[HISS] Na2MgSnSe4 (I-4), (100) surface, 13.8 Å film: calculated band gap = 2.97 eV
[HISS] manganese cobalt oxide (Mn2CoO6), neutral point defect Vac_O (next to 1 Co and 2 Mn) in a sheet, 27-atom cell (remark: not the ground state; doubtful: the cell's symmetry or starting geometry may have kept it from a lower structure): electron affinity = 6.86 eV
[PET-OMat-S (machine-learned potential)] Ni2AgIn intermetallic (No. 164): elastic constant C44 = 29.88 GPa, Poisson's ratio (Hill average) = 0.330, longitudinal speed of sound in a polycrystal = 4.355 km/s, transverse speed of sound in a polycrystal = 2.194 km/s, elastic Debye temperature = 285.4 K
[DFT-HSE06] HgZn3STe3 (No. 38), (010) surface, 8.5 Å film: calculated smallest direct gap = 1.061 eV
[DFT-PBEsol] wolframite indium niobate, point defect Sr_Nb, 1 in 4: net spin moment of the cell = 3 μB, largest spin moment on one atom = 0.430 μB
[SOGGA] cadmium mercury telluride (CdHg2Te3) (No. 6), point defect Au_Cd (site 1 of 2), 1 in 4: substitution energy = 1.04 eV
[GW (G₀W₀@PBE)] SbSeCl (No. 156), 2D slab, 1 layer: calculated band gap = 2.55 eV
[DFT-PBEsol] scandium gold silicide (ScAu2Si) (No. 63), (001) surface, 13.9 Å film: surface energy = 1.64 J/m²
[DFT-PBEsol] Na3Tl2Br5 (C2/m): energy of formation = -1.33 eV per atom
[DFT-r2SCAN] Pd5Cu4 intermetallic (No. 139), neutral point defect Vac_Pd (next to 6 Cu and 6 Pd), 27-atom cell, Cu-rich: defect formation energy = 1.09 eV
[optPBE-vdW] Sc3Rh (Pnma), (010) surface, 12.6 Å film (remark: doubtful: it includes the strain energy of another functional's geometry): surface energy = 1.34 J/m²
[PET-OMat-S (machine-learned potential)] CoNiCu4 intermetallic (No. 156): volume = 11.4 Å³ per atom
[DFT-r2SCAN] Cd5STe4 (No. 119), (100) surface, 6.8 Å film: surface energy = 0.31 J/m²
[WC] scandium niobate (ScNbO4) (No. 12), (110) surface, 3.7 Å film: calculated band gap = 3.82 eV [measured: bulk ScNbO4 (monoclinic wolframite-type, P2/c): band gap = 4.8 eV (powder, UV-vis diffuse reflectance)]
[r²SCAN-L] potassium barium cobalt hydride (KBaCoH6) (No. 216), neutral point defect H_i, 36-atom cell, from the pure elements (remark: doubtful: it includes the strain energy of another functional's geometry): defect formation energy = 1.30 eV
[DFT-PBEsol] calcium iridium boride (Ca2IrB) (No. 160), neutral point defect Vac_B, 28-atom cell, from the pure elements: defect formation energy = 1.12 eV